Compound & Symmetry & Case & lab value & Method & Remark & Result \\
\hline
orthorhombic GaAg6Sb & No. 25 & - & - & DFT-LDA & doubtful: it includes the strain energy of another functional's geometry & enthalpy of formation 0.01 eV atom⁻¹ \\
CdZn3Se4 & P3m1 & - & - & Stillinger-Weber (force field) & - & C44 24.18 GPa \\
hexagonal tungsten carbide & No. 186 & - & WC (P-6m2): volume = 10.32 Å³/atom (diffraction) & DFT (PBE) & - & mean atomic volume 12.7 A^3/atom \\
dyscrasite (Ag3Sb) & No. 25 & (001)-plane biaxial strain: +1% & - & DFT (PBE) & - & density of states N(E) averaged over approximately EF ± 0.2 eV 0.301 states/eV per atom; mean Fermi velocity ⟨vF⟩ 9.276 10⁵ m/s \\